crystal	symmetry	system	method	remark	result	observed
rhombohedral cesium germanium iodide	-	neutral I vacancy (VI), vs. pure elements, 45 atoms/cell	r²SCAN+rVV10	doubtful: it includes the strain energy of another functional's geometry	E_f 2.76 eV	-
β-zirconium nitride chloride	-	-	rev-vdW-DF2	-	hole effective mass (harmonic mean over directions) 0.932 m₀	-
(010) monoclinic Ga3Al2P4As surface	Cm	3.9 Å thin film	WC	-	E_vac − E_CBM 3.81 eV	-
Ag2Co2AlGaO6	Pmm2	-	r2SCAN meta-GGA	not the ground state; doubtful: it includes the strain energy of another functional's geometry	enthalpy of mixing ΔH_mix from the Pmn21 end members AgCoGaO3 and AgCoAlO3 -2.001 meV per atom	-
trigonal TaWSSe3	P3m1	-	rVV10	-	near-Fermi-level density of states (DOS, window half-width ≈ 0.4 eV) 0.359 states/eV per atom	-
monoclinic CdSnBr4	C2/m	-	HSE06@PBE	-	calculated band gap Eg 3.00 eV	-
orthorhombic PdNi2	Immm	-	DFT (PBE)	-	atomic volume 12.5 Å³/atom	-
trigonal GaIn2H9	P-3m1	-	PET-MAD-S 1.6 (machine-learned potential)	-	c44 43.03 GPa; frequency of the highest optical mode at Γ in the computed cell 1768 cm-1	-
orthorhombic germanium selenide	-	free-standing 2D crystal, 1-layer slab	WC	-	E_vac − E_CBM 3.54 eV	GeSe (Pnma): electron affinity 4.27 eV (ionisation energy less the band gap)
(0001) beta-silicon nitride surface	-	7.3 Å thin film	DFT (PBE)	-	calculated band gap Eg 1.88 eV	bulk Si3N4 (amorphous): band gap 5.0 eV (approximate value)
tetragonal Mg5ZnO6	P-4m2	-	DFT (PBE)	-	atomic volume 14.9 Å³/atom	-
(11-20) trigonal MgCdSTe surface	P3m1	4.3 Å thin film	DFT (PBEsol)	-	valence band maximum below the vacuum level 6.11 eV	-
trigonal CdHgSe2	P3m1	neutral Hg vacancy (VHg), vs. pure elements, 36 atoms/cell	DFT (PBE)	-	E_f 2.21 eV	-
orthorhombic Li6SbAs	Amm2	-	MACE-MPA-0 (machine-learned potential)	-	compression modulus 34 GPa	-
(11-20) rhombohedral NaSn2As2 surface	R-3m	8.1 Å thin film	r²SCAN+SOC	-	work function Φ 4.62 eV	-
trigonal Ga4Te3Se	P3m1	Te-site Br (BrTe) (site 2 of 3), 1-in-12 replacement	DFT-LDA	doubtful: it includes the strain energy of another functional's geometry	substitution energy E_sub -0.17 eV	-
rock-salt LaS	Fm-3m	-	rSCAN	doubtful: it includes the strain energy of another functional's geometry	ΔEf -2.44 eV atom⁻¹	formation enthalpy -456 kJ/mol, or -2.363 eV/atom (298 K)
triclinic MoWCr2Si8	P-1	-	MACE-MPA-0 (machine-learned potential)	-	compression modulus 231 GPa	-
monoclinic Mg5Zn2O7	C2/m	-	MACE-MPA-0 (machine-learned potential)	without LO-TO splitting	highest phonon wavenumber at q = 0 (without LO–TO splitting) 546 cm-1	-
trigonal LiAg2	P-3m1	Ag-site In (InAg), 1-in-18 replacement	DFT (PBE)	doubtful	near-Fermi-level density of states (DOS, window half-width ≈ 0.4 eV) 0.241 states/eV per atom	-
In2AlAs2Sb	Imm2	(100) surface, 8.7 Å film	RPBE	-	E_vac − E_CBM 3.82 eV	-
trigonal Na2PdC2	P-3m1	-	HSE06@PBE	-	calculated band gap Eg 1.61 eV	smallest direct gap 2.09 eV (powder, diffuse reflectance)
orthorhombic BaZnOS (barium zinc oxysulfide)	Cmcm	(100) slab, 7.8 Å thin film	HSEsol	-	valence band maximum below the vacuum level 5.32 eV	-
C	-	sheet	PBE+D3	-	work function Φ 4.35 eV	-
cesium silver antimony chloride double perovskite	Fm-3m	-	r2SCAN meta-GGA	-	atomic volume 30.6 Å³/atom	volume 30.32 Å³/atom (213 K, diffraction)
CaGa2P2	P63/mmc	-	DFT (PBEsol)	doubtful: it includes the strain energy of another functional's geometry	ΔEf -0.68 eV atom⁻¹	-
1T-tin disulfide	-	free-standing 2D crystal, 4-layer	PBEsol+D3(BJ)	-	E_vac − E_CBM 5.19 eV	SnS2 (P-3m1): electron affinity 4.16 eV (single crystal, 300 K, slight surface contamination, possible band bending, XPS and IPES)
ZrTe5 (zirconium pentatelluride)	-	free-standing 2D crystal	DFT (PBE)	-	ΔEf -0.51 eV atom⁻¹	-
(10-10) hexagonal ZrSiC2 surface	P63mc	8.5 Å thin film	HSE06@PBE	-	E_vac − E_CBM 2.67 eV	-
Na3ClI2	P-3m1	-	HSE06 hybrid DFT	-	calculated band gap Eg 4.34 eV	-
trigonal HfZr2CN2	P-3m1	neutral C vacancy (VC), 24-atom supercell	rev-vdW-DF2	-	near-Fermi-level density of states (DOS, window half-width ≈ 0.4 eV) 0.282 states/eV per atom	-
hexagonal LiHg3	P63/mmc	-	SevenNet-l3i5 (machine-learned potential)	-	atomic volume 23.1 Å³/atom	-